First-principles data

| compound | symmetry | theory | remark | calculated band gap [eV] | expt. |
|---|---|---|---|---|---|
| LiPO3 | Pbcm | DFT (r2SCAN) | - | 6.2 | - |
| ErVO4 | I41/amd | GW (G₀W₀@r2SCAN) | 4f levels left out | 5.2 | - |
| Mg3GaN3 | R3m | hybrid DFT (HSE06) | - | 2.5 | - |
| LaI3 | Fddd | DFT (r2SCAN) | - | 3.4 | LaI3 (Cmcm): band gap 3.3 eV |